Computed values

Formula & Symmetry & Case & Theory & Net moment [μB/atom] & experimental value \\
\hline
Co2RuSi2 & #139 & +2% (001) biaxial strain, out-of-plane dimension fixed & HSE & 0.4 & - \\
Fe3Ge & Fm-3m & - & r²SCAN+SOC & 1.8 & saturation moment per atom 1.323 μB (saturation magnetisation) \\